Simulation summary

r2SCAN+D4 run on copper aluminium ditelluride (P-42m, #111) finished: V/N = 25.9 Å³ per atom
r2SCAN+rVV10 run on Ce(NH₂)N (P2₁/m, #11) finished: V/N = 10.0 Å³ per atom
r²SCAN run on hurlbutite (CaBe₂(PO₄)₂) finished: V/N = 10.9 Å³ per atom [observed: volume = 10.96 Å³/atom (diffraction)]
r²SCAN run on MgCo₆P₄ (P-6m2, #187) finished: V/N = 11.2 Å³ per atom [observed: volume = 11.62 Å³/atom (diffraction)]
r²SCAN run on Sr₃Be₄N₄Te (P4/nbm, #125) finished: V/N = 15.2 Å³ per atom
r²SCAN run on ZrGeTe (P4/nmm, #129) finished: V/N = 23.9 Å³ per atom [observed: volume = 21.42 Å³/atom (diffraction)]
r²SCAN run on Ir2Zn2B (Amm2) finished: V/N = 12.4 Å³ per atom [observed: Ir2Zn2B (Cmcm): volume = 12.73 Å³/atom (diffraction)]
r²SCAN run on tricalcium tungstate (P2₁/c, #14) finished: V/N = 12.8 Å³ per atom [observed: volume = 12.91 Å³/atom (diffraction)]
r²SCAN run on Ba₂Sc₃Rh₉ (Immm, #71) finished: V/N = 19.0 Å³ per atom
r²SCAN run on potassium calcium fluorocarbonate (P-6m2, #187) finished: V/N = 14.2 Å³ per atom [observed: volume = 14.32 Å³/atom (293 K, diffraction)]
r2SCAN+rVV10 run on Ba₂AsI (R-3m, #166) finished: V/N = 41.2 Å³ per atom
r²SCAN run on Ni₁₃Sn₃Te₂ (I4/mmm, #139) finished: V/N = 13.2 Å³ per atom
r2SCAN+D4 run on tantalum disulphide (P6₃mc, #186) finished: V/N = 20.0 Å³ per atom [observed: TaS2 (Fmm2): volume = 35.06 Å³/atom (diffraction)]
r²SCAN run on CaLaNi₃ (Aem2, #39) finished: V/N = 18.4 Å³ per atom
PBE run on SnNbS₂ (P6₃/mmc, #194) finished: V/N = 21.4 Å³ per atom [observed: volume = 20.78 Å³/atom (diffraction)]
r²SCAN run on SrAl₄ (I4/mmm, #139) finished: V/N = 22.2 Å³ per atom